Computed values

formula; symmetry; case; functional; atomic volume [Å³/atom]; measured
BaSe; R3m; -; PET-MAD-S 1.6 (machine-learned potential); 36.5; BaSe (Fm-3m): volume = 35.94 Å³/atom (diffraction)
Ti3Sn; Pm-3n; -; PET-OMAD-S (machine-learned potential); 17.3; -
Ti2Pd3; C2/m; -; PBEsol; 14.9; Ti2Pd3 (Cmcm): volume = 15.33 Å³/atom (diffraction)
MoV2S6; R-3; -; vdW-DF-cx; 16.8; -
MgLaPd2Al; I-4m2; -; MACE-MPA-0 (machine-learned potential); 20.8; -
SrLaAg2Ga2; P-3m1; uniaxially strained by -1.2% along [11-20]; r2SCAN+D3(BJ)-ATM; 24.8; -
GaBr2I; P63/mmc; (11-20) in-plane biaxial strain of -1%; WC; 39.5; -
Ca3YLu2Ir6; Cmmm; -; HSE12; 19.2; -